DFT results

WC gives NiO (R-3m) (+2.4% biaxial strain in the (11-20) plane, other dimensions held) a maximum site-projected spin moment of 1.321 Bohr magnetons. Experimentally, unstrained NiO (rhombohedral, R-3m) has an ordered moment of 2 μB (for Ni, neutron diffraction).
r2SCAN meta-GGA gives barium chromium molybdenum oxide (Ba4Cr6MoO16) (Fmm2) a maximum site-projected spin moment of 2.730 Bohr magnetons.
PBE+U gives Gd2Ru3Sn9 intermetallic (Cmcm) a maximum site-projected spin moment of 6.990 Bohr magnetons.
PW91 predicts that a nanosheet of lithium iron iodide (LiFeI4) has a maximum site-projected spin moment of 3.283 Bohr magnetons.
DFT-LDA gives sodium yttrium iron oxide (NaY2FeO6) (R-3) (under uniaxial strain of +3% in the [0001] direction, other dimensions fixed) a maximum site-projected spin moment of 2.506 Bohr magnetons.
DFT (PBE) gives Co11GeSi4 (Pm-3m) a maximum site-projected spin moment of 1.380 Bohr magnetons.
DFT (PBEsol) gives a nanosheet of VWS2Te2 (isotropic in-plane strain of +3%) a maximum site-projected spin moment of 0.000 Bohr magnetons, a strain energy of 20.78 meV per atom and a mean in-plane stress (σxx + σyy)/2 (negative in compression) of 3.409 N/m.
DFT (PBE) predicts that a nanosheet of VSeTe (uniaxial strain of +3% parallel to the shortest primitive vector) has a maximum site-projected spin moment of 1.077 Bohr magnetons, a strain energy of 5.791 meV per atom and a uniaxial stress (tension positive) of 1.762 N/m.
r2SCAN meta-GGA gives praseodymium titanium aluminum oxide (Pr2TiAlO6) (R-3) (under uniaxial strain of +1% in the [0001] direction, other dimensions fixed) a maximum site-projected spin moment of 2.142 Bohr magnetons.
PBE+U predicts that cesium barium vanadium oxide (CsBa2V3O10) (P4/mmm) has a maximum site-projected spin moment of 0.000 Bohr magnetons.
PBE+U predicts that a nanosheet of CrSBr (in-plane uniaxial ε = +2.4%, ⊥ shortest lattice translation, other dimensions kept constant) has a maximum site-projected spin moment of 2.987 Bohr magnetons.
PBE0 gives CrNaP2S7 (C2) (-1.2% biaxial strain parallel to (001)) a maximum site-projected spin moment of 2.985 Bohr magnetons.
LAK gives NiS (Fm-3m) a maximum site-projected spin moment of 1.232 Bohr magnetons. In the lab, NiS (B8, P63/mmc) shows an ordered moment of 1.5 μB (for Ni, 0 K).
WC gives manganese cadmium telluride (MnCdTe2) (R3m) (remark: not the ground state) a maximum site-projected spin moment of 4.163 Bohr magnetons.
DFT (PBEsol) gives barium europium nickel phosphide (BaEuNi4P4) (C2/m) (+1.2% biaxial strain parallel to (100)) a maximum site-projected spin moment of 6.488 Bohr magnetons, a strain energy of 1.371 meV per atom and an average in-plane stress (tensile positive) of 1.299 GPa.
r2SCAN meta-GGA gives Ca2Ni2Ta3O10 (Fmm2) a maximum site-projected spin moment of 0.970 Bohr magnetons.
DFT (PBEsol) gives manganese iron chromium sulfide (MnFeCr4S8) (F-43m) (under uniaxial strain of -3% in the [110] direction, other dimensions fixed) (remark: not the ground state) a maximum site-projected spin moment of 3.838 Bohr magnetons, a strain energy of 6.436 meV per atom and an applied uniaxial stress (σ > 0 for tension) of -3.360 GPa.
HSE06 hybrid DFT predicts that beta-MnO2 (P42/mnm) has a maximum site-projected spin moment of 2.519 Bohr magnetons. As measured, it has an ordered moment of 2.34 μB (rutile, for Mn, neutron scattering).
r2SCAN meta-GGA gives NaRuO2 (R-3m) (-4.5% uniaxial strain along [0001]) a maximum site-projected spin moment of 0.834 Bohr magnetons.
PBE+U predicts that MgMnVO4 (Cmcm) has a maximum site-projected spin moment of 4.530 Bohr magnetons.
PBE+U predicts that sodium lithium iron oxide (Na4Li2FeO4) (P42/nmc) has a maximum site-projected spin moment of 3.710 Bohr magnetons.
DFT (PBE) predicts that manganese iron boride (MnFeB8) (P2/m) (shear strain of +0.75% between the [100] and [010] directions) has a maximum site-projected spin moment of 0.504 Bohr magnetons, a strain energy of 0.265 meV per atom and a shear stress of 1.572 GPa.
DFT (PBEsol) gives iron niobium oxide (FeNbO4) (Cmmm) (AFM, alternating (001) planes) a maximum site-projected spin moment of 3.817 Bohr magnetons and a relative energy vs. the run started from ferromagnetic order of -103.8 meV per Fe atom.
r2SCAN meta-GGA predicts that Na4Ti3Cr2O12 (P1) has a maximum site-projected spin moment of 2.160 Bohr magnetons.